DFT results

[r²SCAN] ZnSiN2 (R3m): volume = 10 Å³ per atom
[LDA] Au-In compound AuIn (P3m1): density of states within about 0.4 eV of the Fermi level = 0.344 states/eV per atom
[GGA-PBEsol] cesium lead chloride (CsPbCl3) (Pnma): density = 4.577 g/cm³, mean distance to the nearest neighbour = 2.940 Å, lattice constant a = 9.192 Å, lattice constant b = 4.402 Å, lattice constant c = 16.01 Å, shortest distance from Pb to another atom = 2.703 Å [observed: density = 4.24 g/cm³ (orthorhombic, 298 K), a = 7.914 Å (powder XRD, on the paper's own axes)]
[MS2] ZrHfO3Te, ultrathin sheet, +1% uniaxial strain along a shortest lattice vector (remark: doubtful): electron affinity = 4.2 eV
[r²SCAN] cubic perovskite SnCsBr3, +1.6% biaxial strain in the (001) plane: calculated smallest direct gap = 0.619 eV
[GGA-PBEsol] MoO2, sheet: electron affinity = 5.6 eV
[r²SCAN] calcium platinum phosphide (CaPt2P2) (I4/mmm): volume = 17 Å³ per atom
[r²SCAN] Ti2CGe MAX phase (P63/mmc) (remark: doubtful: it includes the strain energy of another functional's geometry): formation energy = -0.9 eV per atom